When FeSi2 (Cmce) is calculated with HSE06 hybrid DFT, the volume is 12.0 Å³/atom. When it is measured, the volume is 12.54 Å³/atom (diffraction).
We ran HSE06 hybrid DFT on HgZn3S4 (Amm2) (Imm2 order) and found that its volume is 21.4 Å³/atom.
We ran PBEsol+DMFT on Ti₂Pt₆B (No. 225) and found that its largest lasting moment of a d shell in the paramagnet is 0.647 μB, its largest instantaneous moment of a d shell is 1.662 μB and its mass enhancement of the quasiparticles is 1.288.
We ran EV93 on CsCl-type TiCo and found that its density of states within about 0.2 eV of the Fermi level is 0.747 states/eV per atom, its mean Fermi velocity is 3.795 10⁵ m/s, its spin polarisation near the Fermi level is 65.42 % and its largest spin moment on one atom is 1.112 μB.
We ran PBE0 on ordered ZnSe₀.₅Te₀.₅ (No. 8) and found that its calculated band gap is 2.11 eV. When ZnSe0.5Te0.5 (alloy, F-43m) is measured, the band gap is 2.12 eV.
When RuTiTaO₆ (No. 102) (-0.5% biaxial strain parallel to (001)) is calculated with PBEsol+DMFT, the largest lasting moment of a d shell in the paramagnet is 0.912 μB and the largest instantaneous moment of a d shell is 1.416 μB.
We ran PET-OMAD-S (machine-learned potential) on Ba₃Be₃As₂PH₃ (No. 146) (+1.6% biaxial strain parallel to (10-10)) and found that its volume is 17.9 Å³/atom.
We ran MACE-MPA-0 (machine-learned potential) on SrWF₆ (No. 166) (remark: without LO-TO splitting) and found that its highest zone-center phonon frequency is 591 cm-1.
When Ca₂PdAu₃In₂ (No. 156) (-1% biaxial strain parallel to (0001)) is calculated with r2SCAN meta-GGA, the lattice constant a is 4.646 Å, the lattice constant c is 9.231 Å, the density is 9.692 g/cm³, the mean distance to the nearest neighbour is 2.859 Å, the shortest distance from Pd to its first shell of neighbours is 2.751 Å and the longest distance from Pd to its first shell of neighbours is 3.099 Å.
We ran HSE06 hybrid DFT on SrMg₂P₂O₈ (No. 147) and found that its calculated band gap is 6.71 eV.
When Mo₂TaNbAs₆ (No. 8) (under an applied pressure of 6 GPa) is calculated with r2SCAN meta-GGA, the density of states within about 0.2 eV of the Fermi level is 0.416 states/eV per atom.
We ran r2SCAN meta-GGA on In₂O₃ (No. 12) (under an applied pressure of 10 GPa) and found that its hole mass (harmonic mean over directions) is 1.199 m_e.